Compound & Symmetry & Theory & Volume [Å³/atom] & experimental value \\
\hline
disilicon dinitride oxide & Cmc2$_1$ & PBEsol & 12.0 & volume 11.81 Å³/atom (diffraction) \\